First-principles data

| Crystal | Space group | Method | Mean atomic volume [Å³ per atom] | experimental value |
|---|---|---|---|---|
| TiO2 | Cmce | r²SCAN | 11.9 | TiO2 (P42/mnm): volume 10.41 Å³/atom (diffraction) |
| Fe3Ni2Sb4 | P42/m | r²SCAN | 18.4 | - |
| BaLaHOF2 | P21/m | r²SCAN+rVV10 | 16.3 | - |
| ScVC2 | R-3m | r²SCAN | 10.4 | - |
| Ca$_4$PtGe$_3$ | No. 44 | r²SCAN | 24.7 | - |
| Ba$_{11}$Ga$_9$C$_{60}$ | No. 38 | r²SCAN+rVV10 | 15.2 | - |
| IrB$_2$H | No. 13 | r²SCAN | 10.7 | - |
| Mo$_3$Ru | No. 223 | r²SCAN | 15.2 | - |
| Nb$_{24}$As$_{17}$S$_{10}$ | No. 8 | r²SCAN | 17.8 | - |
| KBaLuH$_6$ | No. 187 | r²SCAN+rVV10 | 14.2 | - |
| AlTi$_4$Ge$_2$AsO$_{16}$ | No. 51 | r²SCAN+rVV10 | 9.8 | - |
| WIr | P2/m | r²SCAN | 14.9 | WIr (Pmma): volume 14.78 Å³/atom (diffraction) |
| SnV2Br6 | P-31c | r²SCAN+rVV10 | 28.6 | - |
| Fe$_2$VAl | No. 160 | r²SCAN | 11.3 | - |
| Os$_2$Si | No. 164 | r²SCAN+rVV10 | 13.3 | - |
| NbMoTe$_4$ | No. 31 | r²SCAN+D4 | 26.3 | - |